compound; symmetry; case; functional; result; experimental value
Al; -; at p = 12 GPa; LDA; "elastic stiffness c44 65.50 GPa; VRH Poisson's ratio 0.313; longitudinal wave velocity of the polycrystalline aggregate 8.190 km/s; isotropic aggregate VS 4.275 km/s; θD from elastic constants 588.8 K"; "Al (Fm-3m) at ambient pressure: Poisson's ratio = 0.33 (>99.5% pure), longitudinal speed of sound = 6.36 km/s (polycrystal, commercial purity foil, ultrasonic velocity), transverse speed of sound = 3.111 km/s (298 K, quasi-isotropic), Debye temperature = 395 K (approximate value); Al (fcc, Fm-3m) at ambient pressure: C44 = 28 GPa (single crystal, 300 K, literature measurements)"
rock-salt ScSe; -; -; PBEsol; "elastic stiffness c44 24.08 GPa; VRH Poisson's ratio 0.292; longitudinal wave velocity of the polycrystalline aggregate 5.366 km/s; isotropic aggregate VS 2.906 km/s; θD from elastic constants 357.5 K"; -
InGaAl2N4; P-42m; -; PET-OMAD-S (machine-learned potential); "elastic stiffness c44 119.2 GPa; VRH Poisson's ratio 0.285; empirically estimated Vickers hardness 13.16 GPa; longitudinal wave velocity of the polycrystalline aggregate 7.495 km/s; isotropic aggregate VS 4.111 km/s; θD from elastic constants 598.4 K"; -
trigonal TaSiC2; P3m1; -; PET-MAD-S 1.6 (machine-learned potential); "elastic stiffness c44 71.18 GPa; VRH Poisson's ratio 0.304; longitudinal wave velocity of the polycrystalline aggregate 6.551 km/s; isotropic aggregate VS 3.478 km/s; θD from elastic constants 501.2 K"; -
rhombohedral AlZrC2; R-3m; -; SevenNet-0 (machine-learned potential); "elastic stiffness c44 83.30 GPa; VRH Poisson's ratio 0.261; longitudinal wave velocity of the polycrystalline aggregate 8.036 km/s; isotropic aggregate VS 4.573 km/s; θD from elastic constants 669.9 K"; -
Cu; -; -; PBE; "elastic stiffness c44 85.69 GPa; ħω_p (directional average) 9.097 eV; direction-averaged ρλ 6.732 10⁻¹⁶ Ω m²; VRH Poisson's ratio 0.335; longitudinal wave velocity of the polycrystalline aggregate 4.928 km/s; isotropic aggregate VS 2.455 km/s"; C44 = 75.4 GPa (single crystal, 298 K, adiabatic), plasma energy = 9.3 eV (bulk, Drude parameter), Poisson's ratio = 0.35 (298 K), longitudinal speed of sound = 4700 m/s (mean value), transverse speed of sound = 2.26 km/s (polycrystal, 293 K)
B2 RuAl; -; -; PBEsol; "elastic stiffness c44 137.1 GPa; VRH Poisson's ratio 0.278; longitudinal wave velocity of the polycrystalline aggregate 6.822 km/s; isotropic aggregate VS 3.786 km/s; θD from elastic constants 531.5 K"; Poisson's ratio = 0.28 (polycrystal, experimental column of Table 8)
HfPtSi; F-43m; -; PBEsol; "elastic stiffness c44 84.44 GPa; VRH Poisson's ratio 0.323; longitudinal wave velocity of the polycrystalline aggregate 4.718 km/s; isotropic aggregate VS 2.415 km/s; θD from elastic constants 304.8 K"; -